Simulation summary

calcium copper oxide (CaCuO2) [P4/mmm, tetragonal], +3% biaxial strain in the (100) plane, other dimensions held by PBEsol+DMFT -> largest lasting moment of a d shell in the paramagnet 0.269 μB, largest instantaneous moment of a d shell 0.800 μB, mass enhancement of the quasiparticles 2.261
CaYCdAg [F-43m] by MACE-MPA-0 (machine-learned potential) -> shear modulus (Hill average) 23.69 GPa, Young's modulus (Hill average) 60.64 GPa, elastic constant C11 68.03 GPa, elastic constant C12 34.81 GPa, elastic constant C44 30.06 GPa, Poisson's ratio (Hill average) 0.280
Y6C3Se2S [C2/m, monoclinic], at 1.5 GPa by LDA -> theoretical band gap 0.00 eV
AlIn2BAs4 [Amm2, orthorhombic], +0.75% biaxial strain in the (001) plane by r2SCAN (remark: without LO-TO splitting) -> top optical phonon 515 cm-1
ZnTiIrGa [F-43m] by HSE06 -> theoretical smallest direct gap 1.171 eV
lutetium scandium tungsten oxide (Lu5ScWO12) [P1, triclinic] by HSE06 -> theoretical band gap 4.45 eV
2H-WTe2 [P63/mmc], +0.8% biaxial strain in the (0001) plane by LDA -> theoretical band gap 0.62 eV; vs lab value: WTe2 (Pmn21): band gap = 0.07 eV (nanostructure, 1 layer, micro-focus laser ARPES at 30-40 K)
GaAlSb2 [P21/m] by r2SCAN-L -> volume 29.5 Å³/atom
Lu2PdAg intermetallic [P4/mmm, tetragonal], +1% uniaxial strain along [110] by LAK (remark: doubtful) -> density of states within about 0.2 eV of the Fermi level 0.521 states/eV per atom, mean Fermi velocity 7.174 10⁵ m/s
ordered ZnS0.25Se0.5Te0.25 [Amm2, orthorhombic] by Stillinger-Weber (force field) -> volume 23.6 Å³/atom
CsRb2InI6 [R3], on the lattice of CsRb2YI6 by evGW@r2SCAN -> theoretical band gap 4.64 eV
bismuth gallium fluoride (BiGaF6) [R-3, rhombohedral] by r2SCAN -> hole mass (harmonic mean over directions) 2.206 m_e, shear modulus (Hill average) 20.64 GPa, Young's modulus (Hill average) 46.14 GPa, elastic constant C11 41.13 GPa, elastic constant C12 -7.16 GPa
sodium lithium vanadium oxide (NaLi2V3O6) [Cm, monoclinic] by r2SCAN+rVV10 -> volume 8.6 Å³/atom
silica (SiO2) [I-42d, tetragonal] by GAM -> mean electronic relative permittivity 2.191, long-wavelength refractive index (mean over directions) 1.480, birefringence (extraordinary less ordinary index) 0.003; vs lab value: SiO2 (amorphous, fused quartz): refractive index = 1.46 (visible); SiO2 (quartz, P3121): size of the birefringence = 0.009 (approximate value); SiO2 (α-quartz, P3121): electronic permittivity = 2.4
MgS [F-43m] by WC (remark: doubtful: it includes the strain energy of another functional's geometry) -> energy relative to the P42/mnm structure -34.41 meV/atom
HfPt2Au intermetallic [I4/mmm, tetragonal], -0.5% biaxial strain in the (001) plane by r2SCAN (remark: without LO-TO splitting) -> top optical phonon 149 cm-1
YRbSTe [R3m, rhombohedral], on the lattice of CsYSTe by HSE06 -> lowest optical phonon at the zone centre (negative if imaginary) 53.35 cm⁻¹
strontium titanium zirconium oxide (Sr3Ti2ZrO9) [P-3m1, trigonal], +2.4% biaxial strain in the (0001) plane by evGW@r2SCAN -> theoretical band gap 4.50 eV
Zn4PbSeTe4 [R3m, rhombohedral] by AM05 -> mean electron mass 0.69 m_e
Zr3AlC [Pm-3m] by optB88-vdW -> volume 18.6 Å³/atom
MgZnGe2O6 [C2/c] by rMS-RPBEl (remark: doubtful: it includes the strain energy of another functional's geometry) -> energy of formation -1.72 eV/atom
yttrium niobium vanadium oxide (Y2NbVO8) [I-4m2, tetragonal] by r2SCAN -> energy of formation -3.37 eV/atom
InGa4AlSb6 [P3m1] by r2SCAN (remark: without LO-TO splitting) -> top optical phonon 323 cm-1
lithium strontium phosphide (LiSrP) [P-6m2, hexagonal] by GW (G₀W₀@PBE) -> theoretical band gap 1.33 eV